Benchmark for LiIO4 (P21/c)

Volume
- calculated, r²SCAN: 14.41 Å³/atom
- expt.: 14.40 Å³/atom (diffraction)